First-principles data

With BEEF-vdW, we obtain for Sr2BN2Cl (R-3m, No. 166) an atomic volume of 22 Å^3/atom. In the lab, Sr2BN2Cl (Pnma) shows a volume of 19.73 Å³/atom (diffraction). Calculations on ZnCdSn3O8 (Cm, No. 8) (uniaxially strained by +1% along [010]) with r²SCAN (remark: without LO-TO splitting) yield a maximum zone-center phonon frequency (no LO-TO splitting) of 669 cm^-1. With HSE, we obtain for BaCa2SrNb2O9 (P-3m1, No. 164) an atomic volume of 16 Å^3/atom. Calculations on Cu2NiPt (P4/mmm, No. 123) with HSE yield an atomic volume of 12 Å^3/atom. Calculations on ZrSn2S4Se2 (P3m1, No. 156) with HSE06+D3(BJ) yield a calculated E_g of 1.2 eV. With M05, we obtain for Na2TiTeO6 (R3, No. 146) ((0001) in-plane biaxial strain of -2.4%, no out-of-plane cell relaxation) a calculated E_g of 5.7 eV. With MACE-MPA-0 (machine-learned potential), we obtain for NiAs-type AlP (at 2 GPa) a lowest q = 0 optical phonon frequency ν_opt (minus sign if imaginary) of 162.2 cm^-1. With r²SCAN, we obtain for Na2HgSnSe2S2 (C2, No. 5) a total (electronic + ionic) dielectric constant of 11. With HSE, we obtain for SrHfO3 (R3c, No. 161) (in the CaHfO3 lattice) a calculated E_g of 5.9 eV. In experiments on unstrained SrHfO3 (cubic perovskite, Pm-3m), the band gap is 6.1 eV. Calculations on HgS (Fm-3m, No. 225) (in the PbS lattice) with r2SCAN+rVV10 yield an average distance from each atom to its closest neighbor of 2.971 Å and a ⟨d_NN⟩ (Hg site, 6-fold coordination) of 2.971 Å. Calculations on Ni2B (I4/mcm, No. 140) (at 8 GPa) with r2SCAN+SOC yield a calculated E_g of 0.0 eV. Experimentally, Ni2B (I4/mcm) at ambient pressure has a band gap of 0 eV (metallic, no gap). Calculations on CuAlTe2 (R3m, No. 160) with HSE yield a lowest q = 0 optical phonon frequency ν_opt (minus sign if imaginary) of 42.95 cm^-1. With HSE, we obtain for Ti2Al (Cmcm, No. 63) (in the V2Al lattice) a net magnetization of 0.5 μB per atom. With r²SCAN, we obtain for Ni3Ag3O4 (R-3m, No. 166) a density of states within about 0.2 eV of the Fermi energy of 0.590 states/eV per atom, a spin polarization near the Fermi level of -65.40 % and a largest atomic spin magnetic moment of 1.157 μB. Calculations on CrNi5 (Cmmm, No. 65) with optB86b-vdW yield a net magnetization of 0.3 μB per atom. Calculations on Ba3SrPd4Ag2 (C2, No. 5) with PET-OMAD-S (machine-learned potential) yield a G_Hill of 20.55 GPa, a VRH-averaged elastic modulus E of 54.51 GPa, a highest Gamma-point phonon wavenumber of the calculated cell of 156.6 cm^-1, a mixing energy relative to Sr2Pd2Ag and Ba2Pd2Ag in the Immm structure of 4.810 meV atom⁻¹, a Voigt-Reuss-Hill Poisson ratio ν_VRH of 0.327 and a longitudinal wave velocity of the polycrystalline aggregate of 3.251 km/s. With PET-MAD-S 1.6 (machine-learned potential), we obtain for Te3SeO8 (C2, No. 5) (at 8 GPa) (remark: without LO-TO splitting) a maximum zone-center phonon frequency (no LO-TO splitting) of 821 cm^-1. Calculations on CoNiB2 (Pmn21) with GGA-PBEsol yield an atomic volume of 8 Å^3/atom. With r²SCAN, we obtain for VPd2Ni2 (C2/m, No. 12) an atomic volume of 13 Å^3/atom. Calculations on KNbO3 (P4mm, No. 99) (uniaxially strained by -3% along [001]) with DD-RSH-CAM yield a calculated E_g of 3.9 eV. With LDA, we obtain for TeSe2 (C2) (at 2 GPa) a calculated E_g of 0.2 eV. Calculations on InSb (Cmcm, No. 63) (+2.4% (010) biaxial strain) with r²SCAN (remark: without LO-TO splitting) yield a maximum zone-center phonon frequency (no LO-TO splitting) of 155 cm^-1. When unstrained InSb (F-43m) is measured, the highest zone-centre phonon is 179.5 cm⁻¹ (300 K, THz-TDS and far-FTIR reflectivity). Calculations on In3Te4 (R-3m, No. 166) (uniaxially strained by +1.5% along [1-100]) with LDA yield a density of states within about 0.2 eV of the Fermi energy of 0.253 states/eV per atom, an E_strain of 1.196 meV atom⁻¹ and a σ (uniaxial, tension positive) of 0.859 GPa. Calculations on Ca5Bi2O2 (P4/mmm, No. 123) with HISS+SOC yield a calculated E_g of 1.0 eV. With HSE, we obtain for Pb4GeSe2Te3 (R3m, No. 160) a calculated E_g^dir of 0.844 eV. With LDA, we obtain for ZnSbAs2 (Cm) a density of states within about 0.2 eV of the Fermi energy of 0.377 states/eV per atom, a ħω_p (directional average) of 5.790 eV and a (ρλ)_avg over directions of 13.40 10⁻¹⁶ Ω m². Calculations on MgSe (P3m1, No. 156) with HSE yield a calculated E_g of 3.6 eV. Experiment gives MgSe (zinc blende, F-43m) a band gap of 4.05 eV (300 K). Calculations on Mg2Nb2IBr7 (Cm, No. 8) with rVV10 yield a density of states within about 0.4 eV of the Fermi energy of 0.448 states/eV per atom. With BLYP+U, we obtain for Cu2Ga2STe3 (C2, No. 5) (shear strain of +5.4% between the [100] and [010] directions) an E_strain of 7.939 meV atom⁻¹ and a τ_shear of 1.696 GPa. Calculations on AgSn4 (I4/mmm, No. 139) with HISS (remark: without LO-TO splitting) yield a maximum zone-center phonon frequency (no LO-TO splitting) of 111 cm^-1. With r²SCAN, we obtain for Ir2CuZn4 (Cmmm, No. 65) (in the Ir2AuZn4 lattice) an electron-phonon interaction constant lambda of 0.196 and an electronic mean free path at room temperature of 20.65 nm. Calculations on GdScO3 (Pnma) (+1% uniaxial strain along [100]) with rigid-ion Morse (force field) yield an atomic volume of 13 Å^3/atom. When unstrained GdScO3 (Pnma) is measured, the volume is 12.47 Å³/atom (diffraction).